DFT results

compound & space group & system & theory & remark & result & expt. \\
\hline
Ni2GeSi & P21/m & (010) surface, 5.1 Å film & MACE-MPA-0 (machine-learned potential) & - & surface energy 1.6 J/m² & - \\
ZrO2 & P42/nmc & - & MS2 & doubtful: it includes the strain energy of another functional's geometry & formation energy -3.6 eV per atom & ZrO2 (P21/c): formation enthalpy = -1101 kJ/mol (at 298.15 K) \\